L10 NiZn: calculated and measured properties

Lattice constant a
- calculated, DFT-PBE: 2.713 Å
- expt.: 2.747 Å (tetragonally distorted CsCl type)

Volume
- calculated, optB88-vdW: 12.12 Å³/atom
- calculated, PET-OMAD-S (machine-learned potential): 11.48 Å³/atom
- calculated, DFT (LDA): 11.01 Å³/atom
- calculated, DFT-PBE: 12.07 Å³/atom
- calculated, BEEF-vdW: 12.34 Å³/atom
- calculated, WC: 11.53 Å³/atom
- calculated, DFT-PBEsol: 11.28 Å³/atom
- calculated, PET-MAD-S 1.6 (machine-learned potential): 11.49 Å³/atom
- calculated, MACE-MPA-0 (machine-learned potential): 12.1 Å³/atom
- calculated, SevenNet-l3i5 (machine-learned potential): 12.07 Å³/atom
- expt.: 12.19 Å³/atom (diffraction)

Lattice constant c
- calculated, DFT-PBE: 3.282 Å
- expt.: 3.19 Å (L1_0)